First-principles data

crystal; space group; case; functional; remark; result; measured
B3CCo8; P422; -; HISS; doubtful: the cell isn't fully relaxed; volume per atom 9.3 Å³ per atom; -
Cd2SSe4Zn3; R3m; -; Hartree-Fock+SOC; -; volume per atom 26.8 Å³ per atom; -
zinc-blende BP; F-43m; -2.4% uniaxial strain along [001]; SCAN0; -; "calculated minimum direct band gap 5.002 eV; E_strained − E_unstrained 7.524 meV per atom; uniaxial tensile stress (negative in compression) -8.596 GPa"; BP (F-43m): smallest direct gap 4.25 eV (film, photo- and electroreflectance)
CaINaTe; R3m; -; WC; -; volume per atom 33.1 Å³ per atom; -
MgHg2Zn3Se6; P3m1; -; r2SCAN+D3(BJ)-ATM; -; formation energy per atom -0.71 eV/atom; -
H2Hg2O3; P-3m1; same cell size and shape as H2Cd2O3; rVV10; without LO-TO splitting; highest phonon wavenumber at q = 0 (without LO–TO splitting) 3572 cm^-1; -
CsSr2Nb3O10; P4/mmm; -; DD-RSH-CAM; -; calculated Eg 4.13 eV; -
InS2Sc; P63/mmc; biaxially strained by -4.5% in the (0001) plane, cell otherwise fixed; r2SCAN+rVV10; -; "E_strained − E_unstrained 40.65 meV per atom; average in-plane stress (tensile positive) -6.939 GPa"; -
Ag3As2Cs3; R-3m; -; PBEsol; without LO-TO splitting; highest phonon wavenumber at q = 0 (without LO–TO splitting) 233 cm^-1; -
O6Ti2Zr; Cm; under an applied pressure of 10 GPa; r2SCAN; without LO-TO splitting; highest phonon wavenumber at q = 0 (without LO–TO splitting) 846 cm^-1; -
IrNi2; P-6m2; -; PET-OMat-S (machine-learned potential); -; "elastic stiffness c44 67.86 GPa; νH 0.330; longitudinal sound velocity vl (polycrystalline) 5.055 km/s; transverse wave speed cT in a polycrystalline solid 2.549 km/s; Debye temperature from elastic constants 367.6 K"; -
MgSeTe2Zn2; P3m1; -; LDA; without LO-TO splitting; highest phonon wavenumber at q = 0 (without LO–TO splitting) 319 cm^-1; -